DFT results

## ordered MgSn0.5Ge0.5O3 (space group R3)
rigid-ion Morse (force field) results
remark: without LO-TO splitting
highest Γ-point phonon frequency: 805 cm^-1

## CaWO4 (space group I41/a)
GGA-PBEsol results
remark: without LO-TO splitting
highest Γ-point phonon frequency: 906 cm^-1
expt.: highest zone-centre phonon = 910 cm⁻¹ (spontaneous Raman)

## TiSiC2 (space group P63mc), +1.6% biaxial strain in the (11-20) plane, other dimensions held
GGA-PBE results
remark: without LO-TO splitting
highest Γ-point phonon frequency: 745 cm^-1

## ordered ScIn0.5Ga0.5O3 (space group R3)
SevenNet-l3i5 (machine-learned potential) results
remark: without LO-TO splitting
highest Γ-point phonon frequency: 612 cm^-1

## RuO2 (space group P42/mnm)
GFN1-xTB (tight binding) results
remark: without LO-TO splitting
highest Γ-point phonon frequency: 532 cm^-1
expt.: highest zone-centre phonon = 716 cm⁻¹ (rutile, single crystal, B2g, highest of Raman-active modes only, Raman scattering)

## NaSrP (space group P-62m), (0001) biaxial strain, ε = +0.5%
PET-MAD-S 1.6 (machine-learned potential) results
remark: without LO-TO splitting
highest Γ-point phonon frequency: 252 cm^-1

## Bi2CoAlO6 (space group R3)
MACE-MPA-0 (machine-learned potential) results
remark: without LO-TO splitting
highest Γ-point phonon frequency: 555 cm^-1

## La2FeAlO6 (space group P4/mmm)
MACE-MPA-0 (machine-learned potential) results
remark: without LO-TO splitting
highest Γ-point phonon frequency: 567 cm^-1

## GaAlNP (space group P3m1), [11-20] axis strained uniaxially by -2%
MACE-MPA-0+D3(BJ) (machine-learned potential) results
remark: without LO-TO splitting
highest Γ-point phonon frequency: 605 cm^-1

## CsCl-type VRu
GGA-PBE results
remark: without LO-TO splitting
highest Γ-point phonon frequency: 67 cm^-1

## ordered Sn0.5Ge0.5S (space group P4mm)
rVV10 results
remark: without LO-TO splitting
highest Γ-point phonon frequency: 200 cm^-1

## AgCd2FeO4 (space group P2/m)
MACE-MPA-0 (machine-learned potential) results
remark: without LO-TO splitting
highest Γ-point phonon frequency: 467 cm^-1

## ZrTa2 (space group Fmmm)
PET-OMAD-S (machine-learned potential) results
remark: without LO-TO splitting
highest Γ-point phonon frequency: 135 cm^-1

## ordered AlP0.25As0.75 (space group I-42m)
GFN1-xTB (tight binding) results
remark: without LO-TO splitting
highest Γ-point phonon frequency: 396 cm^-1

## ordered PbS0.125Se0.875 (space group Pmmm)
DFT-LDA results
remark: without LO-TO splitting
highest Γ-point phonon frequency: 186 cm^-1

## cubic Cs3Sb (space group Fm-3m), +1.2% uniaxial strain along [110]
GGA-PBEsol results
remark: without LO-TO splitting
highest Γ-point phonon frequency: 74 cm^-1

## B4N3P (space group Pmm2)
PBE+D3(BJ) results
remark: without LO-TO splitting
highest Γ-point phonon frequency: 1531 cm^-1

## InGaN2 (space group Cm)
r2SCAN meta-GGA results
remark: without LO-TO splitting
highest Γ-point phonon frequency: 683 cm^-1

## rutile HfO2
GGA-PBEsol results
remark: without LO-TO splitting
highest Γ-point phonon frequency: 799 cm^-1
expt.: HfO2 (P21/c): highest zone-centre phonon = 773 cm⁻¹ (Raman scattering)

## L12 PdCu3 (space group Pm-3m)
PET-OMAD-S (machine-learned potential) results
remark: without LO-TO splitting
highest Γ-point phonon frequency: 244 cm^-1

## SnTiSi2O8 (space group I-4m2)
rigid-ion Morse (force field) results
remark: without LO-TO splitting
highest Γ-point phonon frequency: 1025 cm^-1

## ordered Mg0.5Hg0.5Se0.5Te0.5 (space group Pmm2)
GGA-PBEsol results
remark: without LO-TO splitting
highest Γ-point phonon frequency: 271 cm^-1

## La2CoFeO6 (space group P4/mmm)
SevenNet-l3i5 (machine-learned potential) results
remark: without LO-TO splitting
highest Γ-point phonon frequency: 610 cm^-1

## K2CaH2Cl2 (space group P4/mmm)
SevenNet-l3i5+D3(BJ) (machine-learned potential) results
remark: without LO-TO splitting
highest Γ-point phonon frequency: 1207 cm^-1